Computed values

ordered EuCo2Ge0.5Si1.5 in P4mm by r²SCAN → mean atomic volume 15.6 Å^3/atom
MgAl2Se4 in I-4 by r²SCAN+rVV10 → mean atomic volume 25.1 Å^3/atom
Sc2RuPt3Si4 in P-4m2 by r²SCAN → mean atomic volume 16.1 Å^3/atom
Ba6Ag2As in P21/c by r²SCAN → mean atomic volume 48.8 Å^3/atom
TlHgInCl4 in C2/m by r²SCAN+rVV10 → mean atomic volume 37.3 Å^3/atom
BaSr4Pd in C2/m by r²SCAN → mean atomic volume 49.0 Å^3/atom
Tl3Sc2UTe6 in C2/m by r²SCAN+rVV10 → mean atomic volume 32.7 Å^3/atom
V9Ir in C2/m by r²SCAN → mean atomic volume 13.2 Å^3/atom
La3Pt5Zn6 in Pmmn by r²SCAN → mean atomic volume 19.1 Å^3/atom
TiCu2P2 in P63/mmc by r²SCAN → mean atomic volume 14.3 Å^3/atom
L12 Ni3Ga by r²SCAN → mean atomic volume 11.1 Å^3/atom
CsKAgF6 in C2 by r²SCAN → mean atomic volume 22.6 Å^3/atom
KAuBr4 in P2_1/c by r²SCAN+rVV10 → mean atomic volume 31.2 Å^3/atom [expt.: volume 31.79 Å³/atom (293 K, diffraction)]
Ca3Hf3WN8 in R-3m by r²SCAN → mean atomic volume 13.3 Å^3/atom
K2Cr2TiS6 in C2/m by r²SCAN → mean atomic volume 21.8 Å^3/atom
ordered Ba0.25Ca0.75Mg in P4/mmm by r²SCAN → mean atomic volume 33.9 Å^3/atom